Computed values

ordered Hg0.25Zn0.75S (space group P3m1, no. 156), ε_biax = -2% in the (10-10) plane; PBE0@PBE; calculated energy band gap 2.72 eV
Cd2ZnS2Se (space group P3m1, no. 156), under uniaxial strain of +3.6% in the [11-20] direction; GW (G0W0 from PBE); calculated energy band gap 1.63 eV
WMoO6 (space group P4cc); PBE0@PBE; calculated energy band gap 3.12 eV
rock-salt CaSe, +2.4% strain along the [111] axis, no transverse cell relaxation; PBE0; calculated energy band gap 3.75 eV; vs experimental value: unstrained CaSe (NaCl type, Fm-3m): band gap = 3.85 eV (single crystal, 2 K, indirect, X conduction band to Γ valence band)
NaBiF4 (space group R-3m, no. 166); GW (G0W0 from PBE); calculated energy band gap 7.01 eV
ordered Ti1.5Zr0.5NbN3 (space group P3m1, no. 156), under 8 GPa; r²SCAN; calculated energy band gap 0.00 eV
Hf2TiSnS8, 2D sheet, +0.5% in-plane uniaxial strain perpendicular to the shortest lattice vector; HSEsol; calculated energy band gap 1.41 eV
Ca2CuO2Cl2 (space group I4/mmm, no. 139); MS2; calculated energy band gap 0.00 eV; vs experimental value: band gap = 2.0 eV (single crystal, 77 K, scanning tunnelling spectroscopy)
Bi2P2S3 (space group R-3m, no. 166); RPBE; calculated energy band gap 0.00 eV
Pb2SnTiO6 (space group P21/c, no. 14), ε_biax = +3% in the (001) plane; HSE03; calculated energy band gap 2.37 eV
ScAl3O6 (space group R-3, no. 148), using the GaAl3O6 cell parameters; HSE03; calculated energy band gap 7.08 eV
Sb3InSe2Te4, 2D sheet, +0.75% in-plane uniaxial strain perpendicular to the shortest lattice vector; HSE06@PBE; calculated energy band gap 0.88 eV
Y2Al3BN6 (space group Cm, no. 8); GLLB-SC; calculated energy band gap 3.88 eV
ordered Zr0.5Hf0.5SeTe, 2D sheet, using the ZrTiSe2Te2 cell parameters; PBEsol; calculated energy band gap 0.00 eV
ScTaIr6B (space group F-43m, no. 216); PBE; calculated energy band gap 0.00 eV
MgAs2O6 (space group Cmmm, no. 65); r²SCAN; calculated energy band gap 0.69 eV
WSTe (space group P-3m1, no. 164), (0001)-plane biaxial strain: -2.25%, cell clamped out of plane; GW (G0W0 from PBE); calculated energy band gap 0.77 eV
PdFe (space group C2/m); optB86b-vdW; calculated energy band gap 0.00 eV
GaAlO3 (space group R3c, no. 161); HSE06; calculated energy band gap 5.45 eV; vs experimental value: GaAlO3 (alloy, R-3c): band gap = 6.45 eV (film, XPS energy-loss onset)
ReTe2 (space group Pa-3); PW91; calculated energy band gap 0.00 eV
Na2CO3 (space group P63/mmc, no. 194), ε_biax = +1.5% in the (0001) plane; WC; calculated energy band gap 3.24 eV
ordered Ba0.5Sr0.5HfO3 (space group P4/mmm, no. 123), ε_biax = +1.6% in the (001) plane; HSE06@PBE; calculated energy band gap 5.24 eV
wurtzite CdTe (space group P63mc), +0.5% biaxial strain in the (0001) plane; PBE0@PBE; calculated energy band gap 2.20 eV; vs experimental value: CdTe (P63mc): band gap = 1.47 eV (film, UV-Vis absorption)
CaMgNH (space group Imma, no. 74); r²SCAN; calculated energy band gap 2.34 eV
VN (space group P63/mmc, no. 194); PBEsol; calculated energy band gap 0.00 eV; vs experimental value: VN (NaCl type, Fm-3m): band gap = 0 eV (a metal, no gap)
delta′-NbN (space group P63/mmc), -1% uniaxial strain along [0001]; optB88-vdW; calculated energy band gap 0.00 eV; vs experimental value: unstrained NbN (δ, cubic, Fm-3m): band gap = 0 eV (a metal, no gap)
W3MoS4Se4 (space group Pmm2), at 2 GPa; WC; calculated energy band gap 0.70 eV
Pt2NiCu3 (space group P-3m1, no. 164), (0001)-plane biaxial strain: +2%, cell clamped out of plane; PBEsol; calculated energy band gap 0.00 eV
Sc2YN3 (space group Immm, no. 71); optB88-vdW (remark: doubtful: the gap is so narrow that the bands may be crossed or inverted); calculated energy band gap 0.07 eV
InTeCl (space group P63mc, no. 186); PBE+D3(BJ); calculated energy band gap 0.62 eV
RbLaOSe (space group Pmm2, no. 25); HSEsol; calculated energy band gap 1.94 eV
zinc-blende GaP; GW (G0W0 from LDA); calculated energy band gap 2.30 eV; vs experimental value: band gap = 2.3 eV (zinc-blende, indirect)